Calculated properties

Formula, Symmetry, Theory, B0 [GPa], lab value
VPb2ScO6, "Amm2, orthorhombic", PET-MAD-S 1.6 (machine-learned potential), 83, -
CuAu-ordered GaP0.5As0.5, -, PBE, 69, -
zinc blende ZnO, -, PET-MAD-S 1.6 (machine-learned potential), 147, "ZnO (zincite, P63mc): bulk modulus = 142.6 GPa (single crystal, 298 K, adiabatic, constant electric field)"
ordered Na0.5Li0.5S, "P6_3/mmc, hexagonal", PET-OMAD-S (machine-learned potential), 32, -
face-centered cubic platinum, -, LDA, 302, bulk modulus = 278.3 GPa (fcc)
cubic niobium mononitride, -, PBEsol, 335, bulk modulus = 348 GPa
Ag3TaSe2Te2, Cmm2, PBEsol, 24, -
ordered Sn0.25Ge0.5Si0.25O2, "C2, monoclinic", SevenNet-0 (machine-learned potential), 16, -